DFT results

[GGA-PBEsol] PtSSe (P21/c): energy of formation = -0.29 eV/atom
[r²SCAN] Al4BAs5 (Cm), Mg substituting for Al (site 3 of 4), 1 in 12: computed widest gap near the Fermi level = 0.426 eV, computed gap between filled and empty levels = 0.000 eV
[GGA-PBEsol] CrP, thin film exposing the (100) face, about 8 Å thick, with Sb for the outermost P (remark: doubtful): net moment = 0.11 μB/atom
[PET-OMat-S (machine-learned potential)] Al2BLaRu2 (P4/mmm), neutral missing B atom (V_B), 24-atom cell, from the pure elements: defect formation energy = 1.78 eV
[PET-OMat-S (machine-learned potential)] Mo2Se2Te6WZr (Pm) (remark: doubtful: it includes the strain energy of another functional's geometry): energy of mixing from WMoSeTe3 and ZrMoSeTe3 in the Pm structure = 9.392 meV/atom
[GGA-PBEsol] GeSc2Te4 (I-4m2): energy of formation = -0.81 eV/atom
[r²SCAN] TiSi2O6 (C2): energy of formation = -3.07 eV/atom
[GGA-PBEsol] 3R-CaSi2: volume = 22.0 Å³/atom; vs expt.: CaSi2 (P-3m1): volume 22.25 Å³/atom (diffraction)
[r²SCAN] SnGeSSe (R3m), (11-20) surface, 8.0 Å film: surface energy = 0.19 J/m2
[PET-MAD-S 1.6 (machine-learned potential)] rutile MgF2 (P42/mnm), (110) surface, 16.4 Å film: surface energy = 0.78 J/m2
[PBE+D3(BJ)] zinc-blende InSb, Si atom occupying an In lattice site (Si_In), 1 in 16 (remark: doubtful: it includes the strain energy of another functional's geometry): substitution energy = 0.92 eV
[PET-MAD-S 1.6+D3(BJ) (machine-learned potential)] CIn2S (P3m1): energy of formation = 0.07 eV/atom
[r²SCAN] Cd2HgSeTe2(010) slab (Imm2), 4.6 Å film: electron affinity = 3.76 eV
[GGA-PBE] KNa2Nb3O9 (P3m1): volume = 12.9 Å³/atom
[HSE06@PBE] Na4TlCl4Br (C2/m): computed band gap = 4.32 eV
[GGA-PBEsol] wurtzite OZn(10-10) slab (P63mc), 8.4 Å film: ionization energy = 5.85 eV; vs expt.: ionisation energy 7.82 eV ((10-10) face)
[GGA-PBEsol] ordered Mg0.5Zn0.5O (Cm), neutral missing O atom (V_O) (site 2 of 6), 36-atom cell: mean outward shift of the defect site's first shell of neighbours = -0.044 Å, largest shift of a host atom = 0.289 Å
[GGA-PBE] PdSe (P63/mmc), (11-20) surface, 5.7 Å film: work function = 4.91 eV
[r²SCAN] ordered Hf0.5Zr0.5C (P4/mmm): lattice constant a = 3.304 Å, lattice constant c = 4.673 Å
[GGA-PBE] YLuF6 (P2/m), neutral F vacancy (next to 3 F, 2 Lu and 1 Y), 32-atom cell: net spin moment of the cell = 1.001 μB, largest spin moment on one atom = 0.173 μB
[GGA-PBE] Cr2Si6W(001) slab (C222), 12.8 Å film (remark: doubtful): work function = 4.28 eV
[DFT-LDA] paraguanajuatite (Bi2Se3), two-dimensional (2D) nanosheet, 2 layers: electron affinity = 5.42 eV
[r²SCAN] TiNbSiGe (Cm), neutral Ti vacancy, 32-atom cell: mean outward shift of the defect site's first shell of neighbours = -0.076 Å, largest shift of a host atom = 0.346 Å
[HSE] scheelite-type RbTcO4 (I41/a), (001) surface, 13.1 Å film: electron affinity = 3.75 eV